First-principles data

With DFT-PBEsol, we obtain for CaMgSn [P4/nmm] a volume of 26.8 Å³ per atom. In the lab, CaMgSn (Pnma) shows a volume of 26.68 Å³/atom (diffraction).

Calculations on WRu2Zn [Fm-3m] with DFT-PBEsol yield a volume of 13.9 Å³ per atom.

Calculations on BaLi2GeO4 [I-42m] with SevenNet-l3i5 (machine-learned potential) yield a volume of 13.5 Å³ per atom.

With PET-MAD-S 1.6 (machine-learned potential), we obtain for Cd3MgTi8 [C2/m] a volume of 18.2 Å³ per atom.

Calculations on VTi3 [Fm-3m] with DFT (r2SCAN) yield a volume of 17.0 Å³ per atom.

Calculations on Ti2AgH2 [I4/mmm] with DFT-PBEsol yield a volume of 10.7 Å³ per atom.

Calculations on SnCrGe [I4mm] with vdW-DF3-opt1 yield a volume of 16.2 Å³ per atom.

With DFT-PBEsol, we obtain for Li3HF2 [C2/c] a volume of 8.0 Å³ per atom.

Calculations on AlScF6 [R-3] with PET-MAD-S 1.6 (machine-learned potential) yield a volume of 13.2 Å³ per atom.

With hybrid DFT (HSE06), we obtain for Ti3PbBaO8 [Cm] a volume of 14.4 Å³ per atom.

With HISS, we obtain for Ag3Ni2Rh [P4/mmm] (remark: doubtful) a volume of 15.5 Å³ per atom.

With DFT (r2SCAN), we obtain for AlB2N3 [P3m1] (+1% uniaxial strain parallel to [11-20]) a volume of 7.4 Å³ per atom.

With SevenNet-l3i5+D3(BJ) (machine-learned potential), we obtain for TaBa2RbO5 [Immm] (under biaxial strain of +0.8% in the (010) plane) a volume of 18.2 Å³ per atom.

With DFT-PBEsol, we obtain for PtTi4 [R-3m] a volume of 15.6 Å³ per atom.

With MACE-MPA-0 (machine-learned potential), we obtain for zircon-type ScVO4 [I41/amd] (at 4 GPa) a volume of 11.9 Å³ per atom. Measurements on ScVO4 (I41/amd) at ambient pressure find a volume of 11.72 Å³/atom (diffraction).

With DFT-PBEsol, we obtain for NiTa3 [P4/mmm] a volume of 15.9 Å³ per atom.

Calculations on Pt2FeCo [I-4m2] with AM05 (remark: not the ground state) yield a volume of 13.0 Å³ per atom.

With hybrid DFT (HSE06), we obtain for Sr2MnZnO2Se2 [Cm] a volume of 21.2 Å³ per atom.

With vdW-DF3-opt2, we obtain for Mo2LaSi2C [P4/mmm] (+1.6% uniaxial strain parallel to [110]) a volume of 16.4 Å³ per atom.

Calculations on InAu2Sr [R-3m] with DFT (r2SCAN) yield a volume of 25.3 Å³ per atom.

With EAM (force field), we obtain for Al3Ag4 [Immm] (under biaxial strain of -1% in the (001) plane) (remark: doubtful: it relaxed to a cell whose proportions differ from the given one's by over 8%) a volume of 16.6 Å³ per atom.

With DFT (r2SCAN), we obtain for BeCuSn2As4 [I-42m] a volume of 23.0 Å³ per atom.

With hybrid DFT (HSE06), we obtain for Sn3InAg4Sb4 [Pm] a volume of 24.4 Å³ per atom.

With DFT (r2SCAN), we obtain for kesterite-type SnZnCu2Se4 (under 4.5 GPa) a volume of 21.7 Å³ per atom. As measured, SnZnCu2Se4 (I-42m) at ambient pressure has a volume of 22.93 Å³/atom (diffraction).